Computed values

[r²SCAN] Li2InAl [Pmma, #51], (112) facet: workfunction = 4.04 eV
[PBEsol+DMFT at 600 K with a fixed double counting] Ti4V4Fe15Si9 [F-43m, #216], double counting: fixed, bands: pbesol, kelvin: 600: sensitivity of the electrical resistivity to a factor-of-ten decrease in the assumed scattering rate = 39 %, electronic thermal conductivity κe in the paramagnetic state at 600 K from DMFT = 5.2 W/m·K
[PBEsol] AlTi2O4 [Fd-3m, #227]: heat of formation = -2.86 eV/atom
[AMSET without the carriers' screening of phonons (r2SCAN's bands fitted to HSE06's, with spin-orbit coupling)] AuSi2P3 [Cc, #9], temperature: 600, bands: hse06, carriers: electrons, doping: 19: polar optical phonon scattering rate of electrons in the pure crystal at 600 K = 13.3 per ps, AMSET thermopower at n = 10¹⁹ cm⁻³ and T = 600 K = -340 uV/K
[r2SCAN+U] BiGaO3 [R3c, #161]: net magnetization = 0.00 Bohr magnetons per atom
[r2SCAN+DMFT at 600 K with a fixed double counting] Heusler Co2MnSn, double counting: fixed, bands: r2scan, kelvin: 600: sensitivity of the electrical resistivity to a factor-of-ten decrease in the assumed scattering rate = 25 %, electronic thermal conductivity κe in the paramagnetic state at 600 K from DMFT = 9.3 W/m·K
[r²SCAN] cubic pyrochlore Ca2Ta2O7: volume per atom = 12.9 Å^3/atom; vs experimental value: volume 12.67 Å³/atom (diffraction)
[r²SCAN] Ca2Sc2Hf5Ni6Sn5Bi2Te2 [I-4m2]: volume per atom = 21.7 Å^3/atom
[r²SCAN] GaAlGeSiAs2 [P3m1, #156]: heat of formation = -0.34 eV/atom
[r²SCAN] Co3Si7 [Im-3m, #229]: computed band gap = 0.28 eV
[r²SCAN] GdTa7O19 [P-6c2, #188]: r2SCAN BTE mean free path Λ50 at 50% thermal conductivity accumulation at room temperature = 11.5 nm, 4-phonon to total scattering rate ratio for heat-carrying modes (phonon BTE, r2SCAN, 300 K) = 12.3 %, ratio of lattice thermal conductivity to coefficient of linear thermal expansion at room temperature (r2SCAN) = 0.44 MW/m
[G0W0 with spin-orbit coupling] CaTeO3 [Pnma]: computed band gap = 5.57 eV
[r2SCAN, with independent particles] LaRuIrB2 [F222, #22]: film extinction coefficient at 365 nm = 2.49, n (film, λ = 365 nm) = 2.96
[r²SCAN] Ba2Nb2O5 [P4/mmm, #123]: polarization contrast in reflectance at 633 nm = 42 points, average interband ε2 from 800 to 2500 nm = 14.4, average C_abs/V of a small sphere in water (λ = 700–1350 nm) = 12.8 μm² per μm³, average C_abs/V of a small sphere in water (λ = 400–700 nm) = 39.3 μm² per μm³
[BSE on r2SCAN] (NO2)B2F7 [C2/c, #15]: O K-edge linear dichroism = 11.63 Mb, energy of the first O K-edge peak below the conduction band minimum (BSE) = 8.7 eV
[r2SCAN with the gap of HSE06, with independent particles] Mg8TiSn7N16 [R-3m, #166]: film extinction coefficient at 193 nm = 1.02, n (film, λ = 193 nm) = 3.05
[r²SCAN] Ca2O [P4_2/mnm, #136]: volume per atom = 20.7 Å^3/atom
[r²SCAN] GeSeS [P2_1/c, #14]: heat of formation = -0.36 eV/atom
[r2SCAN+rVV10] PtAsP [P213]: volume per atom = 16.7 Å^3/atom
[r2SCAN+rVV10] CsCl-type CaTe, (100) facet: E_vac − E_VBM = 5.84 eV
[HSE06] Bi2Ta3Nb3S12 [P-62m, #189]: heat of formation = -1.11 eV/atom
[r²SCAN] SrRhAl4Ge2 [P4/mmm, #123]: volume per atom = 18.9 Å^3/atom
[G0W0 from r2SCAN (with r2SCAN's spin-orbit coupling added)] ZnIn2Ga2As4Te [P1, #1]: computed direct QP gap (G₀W₀+SOC) = 0.94 eV, computed G₀W₀+SOC gap difference Eg(direct) − Eg(fundamental) = 0.00 eV
[r2SCAN, for the best-conducting or the mean polarisation] ScTh2O2S3 [I4/mmm, #139]: lowest plasmon energy for the most conductive or the average polarisation = 1.27 eV
[r²SCAN] Tl2Sc2Te3Se [R-3m, #166]: net magnetization = 0.00 Bohr magnetons per atom
[r2SCAN+U] LiNbO3-type FeInO3 [R3c, #161], (0001) facet (remark: may be polar): surface energy γ = 1.39 J/m^2
[r2SCAN+U] BiMnHfO5 [Pbam, #55]: net magnetization = 0.00 Bohr magnetons per atom
[HSE06] ZnP2N4 [R-3, #148]: computed minimum vertical gap between the valence and conduction bands = 6.00 eV
[HSE06] Er2SiO4Se [Pbcm] (remark: 4f levels left out): computed minimum vertical gap between the valence and conduction bands = 3.72 eV
[phonons alone in r2SCAN, at 300 K] CsPt9AgGeSb2 [Amm2, #38]: r2SCAN electron mean free path at room temperature = 6.8 nm
[r²SCAN] Hf2IrAl3 [R-3m, #166], (10-11) facet: surface energy γ = 1.96 J/m^2
[r2SCAN+U] MgMoO4 [P2_1/m, #11], temperature: 300: κph ∥ c (300 K, BTE, r2SCAN with Hubbard U) = 1.86 W/m·K